First-principles data

| formula | space group | case | method | remark | result | experiment |
|---|---|---|---|---|---|---|
| SrCrO2 | P4/mmm | - | LDA | not the ground state | density of states within about 0.2 eV of the Fermi level 0.873 states/eV per atom; mean Fermi velocity 2.090 10⁵ m/s; spin polarisation near the Fermi level 49.21 %; largest spin moment on one atom 2.191 μB | - |
| Au2InSn | Pmmn | started as Pmmn | r2SCAN | - | volume 23 Å³ per atom | - |
| AgNbO3 | #12 | - | PBEsol | - | volume 14 Å³ per atom | AgNbO3 (Pbcm): volume 12.15 Å³/atom (292 K, diffraction) |
| Y3Rh2NiIn3 | P-62m | - | PET-OMat-S (machine-learned potential) | without LO-TO splitting | highest zone-center phonon frequency 182 cm⁻¹ | - |
| In2GaBP4 | #38 | - | HSE06 | - | energy relative to the Pmm2 order -21.12 meV/atom | - |
| Co3In2B2 | #65 | - | MACE-MPA-0 (machine-learned potential) | - | bulk modulus 149 GPa | - |
| IrCo2PdGa4 | #12 | R-3m order | r2SCAN | - | density of states within about 0.4 eV of the Fermi level 0.307 states/eV per atom; spin polarisation near the Fermi level 5.07 %; largest spin moment on one atom 1.266 μB | - |
| CoPt2Cu2 | P-3m1 | - | PBEsol+DMFT | - | largest lasting moment of a d shell in the paramagnet 1.624 μB; largest instantaneous moment of a d shell 1.883 μB | - |